Compound; Space group; System; Theory; Remark; Result; lab value
Zn₆InO₈; Fm3̄m, no. 225; -; MACE-MPA-0 (machine-learned potential); -; bulk modulus 101 GPa; -
InTlF₆; P3̄, no. 147; -; PET-MAD-S 1.6 (machine-learned potential); doubtful: it relaxed to a cell whose proportions differ from the given one's by over 8%; heat of formation -2.41 eV/atom; -
C₅H₁₃N₃O₃; P1̄, no. 2; +1% biaxial strain in the (001) plane; rVV10; doubtful: the cell isn't fully relaxed; cell volume per atom 8.9 A^3/atom; unstrained C5H13N3O3 (P-1): volume 9.02 Å³/atom (120 K, diffraction)
Sn₃Zr₂SSe₉; P3m1, no. 156; -; r²SCAN+D3(BJ); -; calculated electronic band gap 0.58 eV; -